Task: estimate the VASP (PBEsol with hybrid band edges) result for ZnTe, doped with 10^16.75 cm⁻³ As, grown at 500 °C with anion share 0.1 (remark: in holes, at the solubility limit).
Answer: log10 of the doping limit per cubic centimeter 18.14

Task: estimate the DFT-r2SCAN result for orthorhombic Ni7Cd2B7 in Pmmn.
Answer: magnetic moment 0.00 μB/atom

Task: estimate the DFT-HSE06 result for cubic Cu3PaSe4 in P-43m.
Answer: theoretical lowest direct bandgap 1.30 eV

Q: What does DFT-r2SCAN give for tetragonal LaIrInSnGe in P4/nmm?
A: The atomic volume is 23.5 Å³ per atom.

Task: estimate the DFT-r2SCAN result for norbergite-type Al3BO6.
Answer: atomic volume 8.3 Å³ per atom

Task: estimate the DFT-r2SCAN result for CaCuAs in P-6m2.
Answer: magnetic moment 0.00 μB/atom

Q: What does DFT-r2SCAN give for Pb2ZnSi2O7 in P-421m?
A: The conduction-band density of states effective mass is 0.39 mₑ, the minimum directional electron effective mass is 0.37 mₑ, the effective electron mass m_n* in the direction of largest mass is 0.41 mₑ, the splitting between the lowest and next conduction bands at the conduction band minimum is 1.53 eV, the DOS effective mass m_d* for holes is 5.24 mₑ and the hole effective mass in the lightest direction is 2.85 mₑ.

Task: estimate the r2SCAN+rVV10 result for MgAl2Te4 in R-3m.
Answer: exfoliation energy 13.8 meV Å⁻²

Task: estimate the BEEF-vdW result for rhombohedral Y2ScNi2 in R-3.
Answer: density ρ 5.29 g/cc and DOS(E_F) 1.03 per eV per atom

Q: What does VASP (PBE) give for Hf dissolved in Ag at 750°C under +1 GPa (remark: positive pressure is hydrostatic tension)?
A: The relaxation volume of the impurity atom is 2.10 Å³, the attempt frequency Γ_0 is 2.88 THz, the E_a for solute diffusion is 1.57 eV and the log₁₀ D_solute (cm²/s) is -9.827.

Task: estimate the r2SCAN+U result for rhombohedral La2NiMnO6 in R-3.
Answer: density ρ 6.95 g/cc and decomposition energy ΔE_d (compound minus competing phases) -48 meV/atom

Q: What does DFT-r2SCAN give for the (111) surface of Mo3Sb7 in Im-3m?
A: The specific surface energy is 0.91 J m-2.

Task: estimate the DFT-r2SCAN result for tetragonal BaMo2As2 in I4/mmm.
Answer: density ρ 7.15 g/cc, atomisation energy per atom 4.43 eV per atom and DOS(E_F) 0.57 per eV per atom

Task: estimate the r2SCAN+rVV10 result for Ca3O2(OH)2 in R-3m.
Answer: magnetic moment 0.00 μB/atom

Task: estimate the DFT-HSE06 result for monoclinic Rb3LuBr6 in P21/c.
Answer: theoretical lowest direct bandgap 5.83 eV

Q: What does VASP (PBE, half hole) give for the H3CO-Si-Si(O)-Br dimer structure (ε = +1.5%)?
A: The O 1s binding energy shift is -0.80 eV.

Q: What does DFT-r2SCAN give for monoclinic Ti5N6 in C2/m?
A: The density ρ is 4.86 g/cc, the atomisation energy per atom is 6.53 eV per atom and the DOS(E_F) is 0.29 per eV per atom.

Q: What does DFT-HSE06 give for Sc2CBr2 in R-3m?
A: The theoretical lowest direct bandgap is 1.49 eV.

Measurements on CdGa2S4 (I-4) find a band gap of 3.44 eV (defect chalcopyrite, 298 K).
Q: What does DFT-HSE06 give for defect chalcopyrite CdGa2S4 in I-4?
A: The theoretical energy gap is 3.30 eV.

Q: What does our DFT code (PBEsol) give for Al2O3: the α-Al2O3(0001) surface with 1 O and 3 H added, structure 1d24f5?
A: The total energy change from the initial state is 0.05 eV.

Experimentally, ZrSiTe (P4/nmm) has a volume of 21.66 Å³/atom (295 K, diffraction).
Task: estimate the DFT-r2SCAN result for tetragonal ZrSiTe in I4/mmm.
Answer: atomic volume 25.8 Å³ per atom

Q: What does DFT-r2SCAN give for trigonal LuGeSbO6 in P312?
A: The atomic volume is 11.8 Å³ per atom.

Task: estimate the RPBE result for tetragonal USbAs(001) in P4/nmm.
Answer: DFT-RPBE adsorption energy E_ads of H 0.39 eV, RPBE adsorption energy of CO -1.05 eV and relative adsorption energy E_ad(H) − E_ad(CO) at the RPBE level 1.44 eV

Q: What does r2SCAN+rVV10 give for the (10-11) surface of LiYSi in P-62m?
A: The specific surface energy is 1.41 J m-2.

Task: estimate the DFT-PBEsol result for orthorhombic Ba3PdO in Pnma (compare: mixture).
Answer: V_PBEsol 28.60 Å³ per atom and PBEsol formation enthalpy ΔH_f at 0 K -1.247 eV per atom

Q: What does r2SCAN+rVV10 give for monoclinic ThSnF8 in Pm?
A: The density ρ is 5.35 g/cc, the decomposition energy ΔE_d (compound minus competing phases) is 61 meV/atom and the atomisation energy per atom is 5.19 eV per atom.

Q: What does DFT-r2SCAN give for rhombohedral KScO2 in R-3m?
A: The theoretical lowest direct bandgap is 4.66 eV.

Q: What does r2SCAN+rVV10 give for antifluorite K2SnCl6?
A: The magnetic moment is 0.00 μB/atom.

Q: What does r2SCAN+rVV10 give for NiAs-type PtBi in P63/mmc?
A: The magnetic moment is 0.00 μB/atom.

Q: What does our DFT code (PBE) give for the Σ5(210) symmetric tilt grain boundary of Al with segregated H and Y?
A: The γ_GB is -0.335 J m-2, the solute segregation energy ΔE_seg is -0.972 eV per solute and the grain-boundary expansion e_GB is 1.11 Å.

Experiment gives GaS (P63/mmc) an ionisation energy of 6.5 eV.
Q: What does HSE06, with the vacuum from r2SCAN+rVV10 give for rhombohedral GaS(0001) in R-3m?
A: The ionisation potential at the HSE06 level is 5.92 eV and the E_vac − E_CBM (HSE06, most stable face) is 3.68 eV.

Q: What does DFT-r2SCAN give for Mg2SiS4 in Fd-3m?
A: The density ρ is 2.59 g/cc, the decomposition energy ΔE_d (compound minus competing phases) is 138 meV/atom and the atomisation energy per atom is 4.03 eV per atom.